Calculated properties

Within PBE+D3(BJ), Ru2Cl5Br (Amm2, No. 38) (-3% biaxial strain in the (001) plane) is found to have a unit-cell edge length a of 5.485 Å, a lattice parameter b of 10.21 Å, a length of lattice vector c of 6.325 Å, a density of 4.305 g/cc, an average nearest-neighbor distance of 2.363 Å and a minimum first-shell distance around Br of 2.481 Å.
Within PBE, wurtzite gallium nitride (+1% biaxial strain in the (0001) plane) is found to have a unit-cell edge length a of 3.251 Å, a length of lattice vector c of 5.220 Å, a density of 5.822 g/cc, an average nearest-neighbor distance of 1.978 Å, a minimum first-shell distance around Ga of 1.978 Å and a longest Ga–neighbour distance in the first coordination sphere of 1.980 Å. When unstrained GaN (hexagonal, P63mc) is measured, a = 3.189, c = 5.186 Å. When unstrained GaN (wurtzite, P63mc) is measured, the density is 6.1 g/cm³ (300 K).
niobium dioxide (NbO2) (C2/m, No. 12) (+2.4% biaxial strain in the (100) plane) was studied in r2SCAN, where its unit-cell edge length a equals 12.99 Å, its lattice parameter b equals 3.960 Å, its length of lattice vector c equals 7.002 Å, its density equals 4.995 g/cc, its average nearest-neighbor distance equals 1.942 Å and its longest Nb–neighbour distance in the first coordination sphere equals 2.521 Å. As measured, unstrained NbO2 (tetragonal, I41/a) has a density of 5.9 g/cm³ (theoretical density).
Y4Cr3O12 (R-3) was studied in PBE+U, where its unit-cell edge length a equals 5.405 Å and its length of lattice vector c equals 25.29 Å.
Within PBEsol, NaTiNBr (R3m, No. 160) (+2% biaxial strain in the (11-20) plane) is found to have a unit-cell edge length a of 3.349 Å, a length of lattice vector c of 20.44 Å, a density of 4.191 g/cc, an average nearest-neighbor distance of 2.365 Å, a minimum first-shell distance around Na of 2.597 Å and a longest Na–neighbour distance in the first coordination sphere of 2.641 Å.
NbTa3Si4 (Pmmm, No. 47) (at 10 GPa) was studied in r2SCAN, where its unit-cell edge length a equals 3.513 Å, its lattice parameter b equals 3.687 Å, its length of lattice vector c equals 9.192 Å, its density equals 10.43 g/cc, its average nearest-neighbor distance equals 2.552 Å and its minimum first-shell distance around Ta equals 2.546 Å.
1T-tin diselenide was studied in PBE+D3(BJ), where its unit-cell edge length a equals 3.840 Å, its length of lattice vector c equals 6.009 Å, its density equals 5.988 g/cc and its average nearest-neighbor distance equals 2.730 Å. Experimentally, SnSe2 (P-3m1) has a = 3.81, c = 6.14 Å (single crystal) and a density of 6.01 g/cm³ (trigonal).
Li2HOCl (Pnma, No. 62) (-1.2% biaxial strain in the (001) plane) was studied in PBEsol, where its unit-cell edge length a equals 9.533 Å, its lattice parameter b equals 5.345 Å, its length of lattice vector c equals 5.617 Å, its density equals 1.540 g/cc, its average nearest-neighbor distance equals 1.609 Å and its minimum first-shell distance around Li equals 1.914 Å.
Within PBE, monoclinic hafnium oxide (+1% uniaxial strain along [010]) is found to have a unit-cell edge length a of 5.143 Å, a lattice parameter b of 5.260 Å, a length of lattice vector c of 5.323 Å, a density of 9.843 g/cc, an average nearest-neighbor distance of 2.095 Å and a minimum first-shell distance around O of 2.061 Å. Experimentally, HfO2 (P21/c) has a = 5.117, b = 5.175, c = 5.291 Å (on the paper's own axes). Experimentally, unstrained HfO2 (monoclinic, baddeleyite type, P21/c) has a density of 10.108 g/cm³ (298 K, X-ray density).
AlB3N4 (C2/m, No. 12) (at 6 GPa) was studied in r2SCAN+D3(BJ), where its unit-cell edge length a equals 24.15 Å, its lattice parameter b equals 2.581 Å, its length of lattice vector c equals 4.430 Å, its density equals 2.778 g/cc, its average nearest-neighbor distance equals 1.486 Å and its minimum first-shell distance around B equals 1.366 Å.
Within PBE, MnFePt3Ni3 (P-4m2) is found to have a unit-cell edge length a of 3.748 Å, a length of lattice vector c of 7.556 Å, a density of 13.64 g/cc and an average nearest-neighbor distance of 2.602 Å.
Ti3VSi4 (Pmmm, No. 47) was studied in PBEsol, where its unit-cell edge length a equals 3.501 Å, its lattice parameter b equals 4.182 Å, its length of lattice vector c equals 7.518 Å, its density equals 4.630 g/cc, its average nearest-neighbor distance equals 2.556 Å and its minimum first-shell distance around Si equals 2.539 Å.